{"compound": "cubic perovskite PbSnO3", "space_group": "#221", "method": "HSEsol", "theoretical minimum direct band gap [eV]": 3.668, "experimental value": "PbSnO3 (Fd-3m): band gap = 2.8 eV (powder, UV-vis diffuse reflectance)"}
{"compound": "AuCoAs", "space_group": "P-62m", "method": "PBEsol", "cell parameter a [Å]": 7.263, "lattice constant c [Å]": 2.946, "density ρ [g/cc]": 12.25, "average distance from each atom to its closest neighbor [Å]": 2.511, "minimum first-shell distance around Co [Å]": 2.520, "distance from cobalt to the furthest atom in its first coordination sphere [Å]": 2.946}
{"compound": "Cu2Se", "space_group": "Pn-3m", "method": "PBEsol", "atomic volume [Å³/atom]": 23, "experimental value": "Cu2Se (F-43m): volume = 16.60 Å³/atom (diffraction)"}
{"compound": "fcc Ni", "method": "WC", "magnetization M [Bohr magnetons per atom]": 0.7, "experimental value": "saturation moment per atom = 0.6 μB (fcc)"}